Calculated properties

VRu2IrO8 in Imm2, P = 10 GPa by MACE-MPA-0 (machine-learned potential) -> cell volume per atom 10.5 Å3/atom
InSbSe2Te in R3m by PET-OMAD-S+D3(BJ) (machine-learned potential) -> cell volume per atom 25.5 Å3/atom
SnGe2SiO8 in C2/m, -1.5% biaxial strain parallel to (001) by rigid-ion Morse (force field) -> cell volume per atom 9.6 Å3/atom
WC-type NbN by DFT (LDA) -> cell volume per atom 10.5 Å3/atom [measured: volume 10.44 Å³/atom (diffraction)]
SnTiTe4 in P-3m1, P = 1.5 GPa by DFT (LDA) -> cell volume per atom 26.3 Å3/atom
AuCu3-type ScIn3 in Pm-3m by DFT (LDA) -> cell volume per atom 21.3 Å3/atom [measured: volume 22.18 Å³/atom (diffraction)]
Ti4Fe2In5 in P2/m by DFT (PBE) -> cell volume per atom 18.3 Å3/atom
SnGe3Te4 in Cm, -1.5% biaxial strain parallel to (001) by DFT (r2SCAN) -> cell volume per atom 28.8 Å3/atom
ZrTi2N3 in P2/m, under uniaxial strain of +2.4% in the [010] direction by DFT (PBEsol) -> cell volume per atom 10.3 Å3/atom
ZnGeO2 in P4/nmm by rev-vdW-DF2 -> cell volume per atom 13.6 Å3/atom
RbLiTa2O6 in Pmm2 by DFT (PBEsol) -> cell volume per atom 12.8 Å3/atom
Ti6CN5 in C2/m, -3% biaxial strain parallel to (001) by GFN1-xTB (tight binding) -> cell volume per atom 9.0 Å3/atom
Ba2SrTi3O9 in Amm2, -1.5% uniaxial strain along [100] by DFT (r2SCAN) -> cell volume per atom 12.6 Å3/atom
Cs2HgO2 in I4/mmm by PET-MAD-S 1.6 (machine-learned potential) -> cell volume per atom 28.5 Å3/atom [measured: volume 27.46 Å³/atom (diffraction)]
GeC3Si6 in Cm by GFN1-xTB (tight binding) -> cell volume per atom 15.4 Å3/atom
RbCr2O6 in Fd-3m by PET-OMat-S (machine-learned potential) -> cell volume per atom 13.4 Å3/atom
BaSr3Pb4 in Cm by DFT (PBE) -> cell volume per atom 38.7 Å3/atom
HfNbGe2O8 in P-4m2, P = 3 GPa by DFT (PBE) -> cell volume per atom 10.7 Å3/atom
Rb2Sb2Fe2O7 in P-3m1 by PBE+U -> cell volume per atom 20.7 Å3/atom
alpha-quartz SiO2 in P3221, +1.5% biaxial strain in the (11-20) plane by non-SCC DFTB (tight binding) -> cell volume per atom 12.7 Å3/atom [measured: unstrained SiO2 (P3121): volume 12.58 Å³/atom (diffraction)]
Tl2As2TiS6 in P-3 by PET-MAD-S 1.6 (machine-learned potential) -> cell volume per atom 24.8 Å3/atom
TaWAl6 in P4/mmm by vdW-DF-cx -> cell volume per atom 15.4 Å3/atom
Cd2HgS2Se in P3m1, +1.6% biaxial strain parallel to (0001) by Stillinger-Weber (force field) -> cell volume per atom 26.5 Å3/atom
ZnHgSSe in P3m1, P = 1.5 GPa by PET-OMAD-S (machine-learned potential) -> cell volume per atom 23.2 Å3/atom
Ga4PAs3 in Pc, +2% biaxial strain parallel to (010) by DFT (PBEsol) -> cell volume per atom 22.6 Å3/atom
HfMoC2O8 in I-4m2, at 1.5 GPa by DFT (PBEsol) -> cell volume per atom 9.0 Å3/atom
SnS in P-6m2 by DFT (LDA) -> cell volume per atom 23.2 Å3/atom [measured: SnS (Pnma): volume 24.19 Å³/atom (diffraction)]
CuAu-ordered GaAlN2, +2% biaxial strain parallel to (001) by RPBE -> cell volume per atom 11.7 Å3/atom
Hf3Mo3CN5 in P3m1 by PET-OMat-S (machine-learned potential) -> cell volume per atom 11.0 Å3/atom
TeMoO6 in P4mm by PET-MAD-S 1.6 (machine-learned potential) -> cell volume per atom 13.7 Å3/atom
cubic PbZrO3 in Pm-3m by DFT (PBEsol) -> cell volume per atom 14.2 Å3/atom [measured: PbZrO3 (Pbam): volume 14.27 Å³/atom (100 K, diffraction)]
Hg4S2SeTe in P1, Cm order with 54% unlike pairs by PET-OMat-S (machine-learned potential) -> cell volume per atom 30.3 Å3/atom